* BiSbSeTe$_{2}$, two-dimensional crystal: hybrid DFT (HSE06) electron affinity 4.43 eV
* VCoNiSi$_{6}$ (No. 107), (100) facet, 5.4 Å thick film: DFT-PBE (remark: doubtful: the cell's symmetry or starting geometry may have kept it from a lower structure) density of states within about 0.2 eV of the Fermi level 0.624 states/eV per atom
* rhombohedral perovskite BiAlO$_{3}$, (11-20) facet, 10.8 Å thick film: HSE06@PBE ionization potential 6.71 eV
* GaAl$_{2}$P$_{2}$As (No. 156), (11-20) facet, 7.8 Å thick film: DFT-PBEsol mean distance to the nearest neighbour 2.354 Å, distance between the film's outermost nuclei 6.587 Å, shortest distance between two atoms 2.328 Å
* InAlSb2 (P-4m2), Cd substituting for In, under -2.25% of biaxial strain in the (001) plane, 25% Cd: rev-vdW-DF2 calculated widest gap near the Fermi level 0.396 eV, calculated gap between filled and empty levels 0.000 eV
* Pd (Fd-3m): DFT (r2SCAN) volume 15.8 Å³/atom [expt.: Pd (Fm-3m): volume = 14.71 Å³/atom (diffraction)]
* Si$_{10}$C$_{8}$SnGe (No. 1): RPBE (remark: doubtful: it includes the strain energy of another functional's geometry) formation energy 0.23 eV/atom
* NaIn (No. 221): DFT (LDA) bulk modulus 31 GPa
* ZrSn$_{3}$S$_{4}$Se$_{4}$ (No. 156), antimony atom occupying a sulfur lattice site (SbS) (site 1 of 4), on 1 of 12 sublattice sites: BLYP (remark: doubtful: the moment doesn't fit the electron count, so bands are partly filled on this k-mesh) net spin moment of the cell 0.751 μB, largest spin moment on one atom 0.102 μB
* carbon (C) (No. 166), two-dimensional crystal, 1L: DFT (LDA) (remark: doubtful: the k-mesh, or the interpolation on it, may be too coarse) cleavage energy 0.26 J/m2
* L12 Pt$_{3}$Mn: DFT (r2SCAN) magnetic moment 1.16 μB/atom [expt.: saturation moment per atom = 1.01 μB]
* TaNb$_{3}$As$_{2}$P$_{2}$ (No. 25): DFT (r2SCAN) formation energy -0.91 eV/atom
* B-tantalum(V) oxide, (001) facet, 5.4 Å thick film: DFT (r2SCAN) mean distance to the nearest neighbour 1.829 Å, distance between the film's outermost nuclei 5.205 Å, shortest distance between two atoms 1.737 Å
* molybdic oxide (MoO$_{3}$) (No. 129): DFT-PBEsol volume 14.0 Å³/atom [expt.: MoO3 (Pnma): volume = 12.69 Å³/atom (diffraction)]
* Fe$_{2}$Ni (No. 71), zinc atom occupying a nickel lattice site (ZnNi), on 1 of 9 sublattice sites: DFT-PBEsol density of states within about 0.4 eV of the Fermi level 1.009 states/eV per atom, spin polarisation near the Fermi level -39.34 %, net spin moment of the cell 51 μB, largest spin moment on one atom 2.570 μB
* MgZn4SSe4 (R3m), (11-20) surface, 8.1 Å film: DFT-PBE ionization potential 5.87 eV